Task: estimate the r2SCAN+rVV10 result for the (10-10) surface of CoSn8 in P-62m (20.8 Å film).
Answer: density of states within about 0.2 eV of the Fermi level 0.510 states/eV per atom

Task: estimate the SCAN+rVV10 result for BaCaZn in C2/m.
Answer: density of states within about 0.2 eV of the Fermi level 1.132 states/eV per atom

Q: What does HSE06 give for the (11$\bar{2}$0) face of Pd$_{2}$NiGe$_{4}$ in R$\bar{3}$m, rhombohedral (3.9 Å film)?
A: The density of states within about 0.2 eV of the Fermi level is 0.303 states/eV per atom.

Task: estimate the PBEsol result for the (10$\bar{1}$0) face of PtNi$_{5}$ in P$\bar{3}$m1, trigonal (6.6 Å film).
Answer: density of states within about 0.2 eV of the Fermi level 1.730 states/eV per atom, spin polarisation near the Fermi level -71.90 % and largest spin moment on one atom 0.802 μB

Q: What does WC give for the (100) face of Au$_{2}$Ag in Cmcm, orthorhombic (8.2 Å film)?
A: The density of states within about 0.2 eV of the Fermi level is 0.296 states/eV per atom.

Q: What does vdW-DF2 give for the (11$\bar{2}$0) face of Fe$_{5}$Co in P$\bar{3}$m1, trigonal (4.0 Å film)?
A: The density of states within about 0.2 eV of the Fermi level is 1.148 states/eV per atom, the spin polarisation near the Fermi level is -38.69 % and the largest spin moment on one atom is 2.536 μB.

Q: What does r²SCAN give for a (110) surface slab of ScHfZn$_{2}$ (about 9 Å thick, with Zr for the outermost Hf)?
A: The density of states within about 0.2 eV of the Fermi level is 0.820 states/eV per atom.

Task: estimate the optB88-vdW result for a (110) surface slab of Ca$_{2}$Pd$_{3}$ (about 9 Å thick).
Answer: density of states within about 0.2 eV of the Fermi level 0.438 states/eV per atom

Task: estimate the mBEEF result for Mg3Pd2Ag3 in P-62m.
Answer: density of states within about 0.2 eV of the Fermi level 0.324 states/eV per atom

Task: estimate the r2SCAN+D3(BJ) result for the (100) face of Sc$_{2}$PdSi$_{2}$ in P4/mbm, tetragonal (9.5 Å film).
Answer: density of states within about 0.2 eV of the Fermi level 0.588 states/eV per atom

Q: What does r2SCAN+SOC give for ScZrN$_{2}$ in R$\bar{3}$m, rhombohedral?
A: The density of states within about 0.2 eV of the Fermi level is 0.241 states/eV per atom and the mean Fermi velocity is 8.175 10⁵ m/s.

Q: What does r2SCAN+SOC give for the (11$\bar{2}$0) face of Ta$_{2}$W$_{3}$ in R$\bar{3}$m, rhombohedral (9.0 Å film)?
A: The density of states within about 0.2 eV of the Fermi level is 0.638 states/eV per atom.

Task: estimate the PBEsol result for the (110) face of Sc$_{4}$CoCu$_{3}$ in P4/mmm, tetragonal (8.9 Å film) (remark: doubtful).
Answer: density of states within about 0.2 eV of the Fermi level 0.853 states/eV per atom

Task: estimate the r²SCAN result for a (010) surface slab of Sr$_{3}$Al$_{2}$Ge$_{2}$ (about 7 Å thick, with Ga for the outermost Al).
Answer: density of states within about 0.2 eV of the Fermi level 0.564 states/eV per atom

Task: estimate the r²SCAN result for the (100) face of Mg$_{6}$AuZn in I4/mmm, tetragonal (9.1 Å film).
Answer: density of states within about 0.2 eV of the Fermi level 0.322 states/eV per atom

Q: What does r²SCAN give for the (110) face of BaNiSn in P2$_{1}$3, cubic (9.7 Å film)?
A: The density of states within about 0.2 eV of the Fermi level is 0.489 states/eV per atom.

Q: What does r2SCAN+rVV10 give for ReTa$_2$S$_5$Se in Cm?
A: The density of states within about 0.2 eV of the Fermi level is 0.365 states/eV per atom.

Q: What does r²SCAN give for Ni$_{3}$Fe in P4/nmm, tetragonal?
A: The density of states within about 0.2 eV of the Fermi level is 1.032 states/eV per atom, the spin polarisation near the Fermi level is -71.65 % and the largest spin moment on one atom is 2.884 μB.
As measured, Ni3Fe (Cu3Au type (L1_2), Pm-3m) has an ordered moment of 2.97 μB (for Fe, 298 K, neutron diffraction and magnetization).

Task: estimate the PBEsol result for the (11$\bar{2}$0) face of Cr$_{2}$SbTe$_{6}$ in P$\bar{3}$1m, trigonal (3.5 Å film) (remark: not the ground state).
Answer: density of states within about 0.2 eV of the Fermi level 0.388 states/eV per atom and largest spin moment on one atom 3.446 μB

Task: estimate the r²SCAN result for the (001) surface of Ca2Ir2Al3 in C2/m (12.8 Å film) (remark: doubtful).
Answer: density of states within about 0.2 eV of the Fermi level 0.428 states/eV per atom

Task: estimate the HISS result for the (010) surface of Mg5Rh6Sn in Cmmm (6.6 Å film) (remark: doubtful).
Answer: density of states within about 0.2 eV of the Fermi level 0.324 states/eV per atom

Q: What does HSE06 give for the (10$\bar{1}$0) face of Sc$_{4}$RuZnGa$_{2}$ in R$\bar{3}$m, rhombohedral (4.0 Å film)?
A: The density of states within about 0.2 eV of the Fermi level is 0.617 states/eV per atom.

Task: estimate the HSE06 result for a (100) film of HfCuSi2 (about 7 Å thick, with Au for the outermost Cu).
Answer: density of states within about 0.2 eV of the Fermi level 0.374 states/eV per atom

Q: What does r2SCAN+SOC give for the (001) face of Mg$_{2}$LaPd in Cmcm, orthorhombic (12.4 Å film)?
A: The density of states within about 0.2 eV of the Fermi level is 0.441 states/eV per atom.

Task: estimate the LDA result for the (100) face of Ti$_{2}$CoIn in C2/m, monoclinic (6.2 Å film).
Answer: density of states within about 0.2 eV of the Fermi level 0.875 states/eV per atom

Q: What does r²SCAN give for KMnSb in P4/nmm, tetragonal (remark: not the ground state)?
A: The density of states within about 0.2 eV of the Fermi level is 0.475 states/eV per atom, the spin polarisation near the Fermi level is -49.97 % and the largest spin moment on one atom is 4.165 μB.
In experiments on it, the ordered moment is 4.1 μB (powder, for Mn, 11 K, neutron diffraction).

Q: What does r²SCAN give for the (11$\bar{2}$0) face of Cr$_{2}$ZnC in R$\bar{3}$m, rhombohedral (5.6 Å film)?
A: The density of states within about 0.2 eV of the Fermi level is 0.440 states/eV per atom, the spin polarisation near the Fermi level is 36.18 % and the largest spin moment on one atom is 3.252 μB.

Q: What does r²SCAN give for a (010) surface slab of Ag$_{3}$O$_{4}$ (about 9 Å thick)?
A: The density of states within about 0.2 eV of the Fermi level is 0.583 states/eV per atom.

Task: estimate the PBEsol result for the (010) surface of TiW3 in Immm (6.6 Å film).
Answer: density of states within about 0.2 eV of the Fermi level 1.091 states/eV per atom

Q: What does r²SCAN give for the (110) face of YZrN$_{2}$ in P4/mmm, tetragonal (9.4 Å film)?
A: The density of states within about 0.2 eV of the Fermi level is 0.172 states/eV per atom.

Q: What does r2SCAN+D3(BJ)-ATM give for the (001) face of V in Pm$\bar{3}$n, cubic (11.2 Å film)?
A: The density of states within about 0.2 eV of the Fermi level is 1.344 states/eV per atom.

Task: estimate the PBEsol result for Ta3Mo in Imma.
Answer: density of states within about 0.2 eV of the Fermi level 1.009 states/eV per atom